At the an optimally tuned hybrid (PBE-based) level, Be1 C2 Ca1 O6 (C2) shows a theoretical Eg^dir − Eg (optimally tuned hybrid) of 0.10 eV, a tuned short-range Fock exchange fraction α of 39.1 % and a second central moment of the Wannier function used in the tuning procedure of 2.01 Å².
At the GGA-PBE level, Cu2 Gd1 Mg5 (Immm) shows a ΔEf of -0.10 eV/atom.
According to r²SCAN, Ir4 La1 Mn2 Si2 (I4/mmm) has a cell volume per atom of 16.1 Å³ per atom.
At the r2SCAN+rVV10 level, As1 Au1 Cs2 (Cmcm) shows a ΔEf of -0.62 eV/atom.
According to GGA-PBE, Co1 H6 K1 Mg1 (C2/m) has a cell volume per atom of 13.8 Å³ per atom.
According to r²SCAN, Ag1 Bi1 Te2 (R-3m) has a mass density of 7.99 g/cm³ and an E_compound − E_competing phases of 22 meV atom⁻¹. As measured, Ag1 Bi1 Te2 (phase not stated) has a density of 8.14 g/cm³ (X-ray density).
According to r2SCAN+U, MnFeF8 (C2/m) has a cell volume per atom of 12.0 Å³ per atom.
According to HSE, Al1 Mn5 Te8 (P3m1) has a theoretical band gap of 0.00 eV.
At the r²SCAN level, KAuF4 (P4/mcc) shows a mass density of 4.79 g/cm³ and a cohesive energy (E_coh) of 3.21 eV/atom. As measured, KAuF4 (KBrF4 type, I4/mcm) has a density of 5.07 g/cm³ (powder, X-ray density).
At the r²SCAN level, Be1 Co1 Fe2 Si2 (I4/mmm) shows a G-modulus of 165 GPa and a Young's modulus of elasticity of 408 GPa.
At the r2SCAN+rVV10 level, (SBr3)(BBr4) (Pc) shows a ΔEf of -0.24 eV/atom.
According to GGA-PBE, CoB (I41/amd) has a mass density of 7.41 g/cm³, an E_compound − E_competing phases of 42 meV atom⁻¹, a cohesive energy (E_coh) of 5.99 eV/atom and a N(EF) of 0.72 per eV per atom. Experiment gives CoB (Pnma) a density of 7.25 g/cm³ (291 K).
At the r²SCAN level, HfTiO4 (P2/c) shows a ΔEf of -3.53 eV/atom. Experiment gives HfTiO4 (orthorhombic alpha-PbO2 type, disordered, Pbcn) a formation enthalpy of -2034 kJ/mol (powder, 298 K, oxide-melt solution calorimetry with tabulated oxide enthalpies).
At the HSE level, Ba1 Li2 O4 Ti1 (I-42m) shows a theoretical band gap of 6.12 eV.
According to r²SCAN, RbHfCl3 (P63/mmc) has a ΔEf of -1.79 eV/atom.
According to r²SCAN, Sn1 Y1 Zr1 (Pnma) (treated as non-magnetic) has a G-modulus of 30 GPa and a Young's modulus of elasticity of 80 GPa.